DFT results

## Ga2Pt3Ba (P6/mmm, no. 191)
OFR2 results
mean atomic volume: 18.7 A^3/atom

## infinite-layer CuSrO2 (P4/mmm, no. 123)
r²SCAN-L results
mean atomic volume: 13.3 A^3/atom

## Ni5Zr (Cmmm, no. 65)
OFR2 results
mean atomic volume: 11.9 A^3/atom

## Cs5K3S2Se2 (Cm), -1.2% uniaxial strain along [100]
DFT (PBEsol) results
mean atomic volume: 41.5 A^3/atom

## gallium(III) phosphide (GaP) (P-6m2, no. 187)
DFT (r2SCAN) results
mean atomic volume: 17.4 A^3/atom
lab value: GaP (F-43m): volume 20.24 Å³/atom (diffraction)

## Y4Te3Se3S (C2, no. 5)
DFT (PBEsol) results
mean atomic volume: 28.2 A^3/atom

## Al2InN3 (Imm2, no. 44), +1% isotropic strain within the (010) plane
vdW-DF-cx results
mean atomic volume: 12.2 A^3/atom

## molybdic oxide (MoO3) (P6_3, no. 173), -2.4% isotropic strain within the (10-10) plane
PET-OMat-S (machine-learned potential) results
mean atomic volume: 12.1 A^3/atom
lab value: unstrained MoO3 (Pnma): volume 12.69 Å³/atom (diffraction)

## Zr4Si2CN (P-3m1)
hybrid DFT (HSE06) results
mean atomic volume: 15.6 A^3/atom

## Sn2CuAu2Ni (Immm, no. 71), uniaxial [001] strain of +0.75%
vdW-DF2 results
mean atomic volume: 21.3 A^3/atom

## Al3NP2 (P3m1, no. 156), pressure: 20 GPa
DFT (r2SCAN) results
mean atomic volume: 14.6 A^3/atom

## AlIn2Ir2 (C2/m, no. 12)
HSE12s+SOC results
mean atomic volume: 17.5 A^3/atom

## PtSnTiTe6 (P3m1, no. 156)
optB88-vdW results
mean atomic volume: 28.9 A^3/atom

## ordered VSe0.75S1.25 (Cm, no. 8)
HSE06+D3(BJ) results
remark: doubtful
mean atomic volume: 17.6 A^3/atom

## CuBS2 (I-42d, no. 122)
PET-MAD-S 1.6+D3(BJ) (machine-learned potential) results
mean atomic volume: 13.9 A^3/atom

## SnAlNaTe4 (I-4, no. 82)
DFT (r2SCAN) results
mean atomic volume: 37.6 A^3/atom

## RhSi (P21/c)
hybrid DFT (HSE06) results
mean atomic volume: 13.0 A^3/atom
lab value: volume 13.04 Å³/atom (diffraction)

## NiCo2Si6 (P-3m1, no. 164)
DFT (LDA) results
mean atomic volume: 12.4 A^3/atom

## InCo2Ge2 (P-3m1, no. 164)
SCAN results
mean atomic volume: 14.8 A^3/atom

## NbSc2NaO6 (R3, no. 146)
MACE-MPA-0 (machine-learned potential) results
mean atomic volume: 12.5 A^3/atom

## TlGa5InSb7 (R3m, no. 160)
GAM results
mean atomic volume: 34.0 A^3/atom

## ZnLiGe (F-43m, no. 216)
AM05 results
mean atomic volume: 16.1 A^3/atom
lab value: ZnLiGe (P-6m2): volume 16.49 Å³/atom (diffraction)

## Sr2LiNa3Se4 (Cm, no. 8)
PET-MAD-S 1.6 (machine-learned potential) results
mean atomic volume: 26.7 A^3/atom

## Cu2CaSiS4 (I-42m, no. 121)
SevenNet-l3i5 (machine-learned potential) results
mean atomic volume: 19.9 A^3/atom

## Ba2STe (R3m)
SOGGA results
mean atomic volume: 36.0 A^3/atom

## MoSrBa2O6 (Fm-3m, no. 225)
DFT (r2SCAN) results
mean atomic volume: 15.9 A^3/atom

## GaTa3 (P4/mmm, no. 123)
HISS results
mean atomic volume: 17.0 A^3/atom

## C15 Cr2Ti
DFT (r2SCAN) results
mean atomic volume: 13.2 A^3/atom
lab value: Cr2Ti (P63/mmc): volume 14.05 Å³/atom (diffraction)

## Si3CSn2 (Imm2, no. 44)
DFT (PBEsol) results
mean atomic volume: 20.4 A^3/atom

## Ca4Ag3AuSb4 (Imm2)
DFT (r2SCAN) results
mean atomic volume: 25.7 A^3/atom

## Mg4Te3S (Cm)
DFT (r2SCAN) results
mean atomic volume: 30.7 A^3/atom

## WTiS2Te2 (P-6m2, no. 187)
optB88-vdW results
mean atomic volume: 22.4 A^3/atom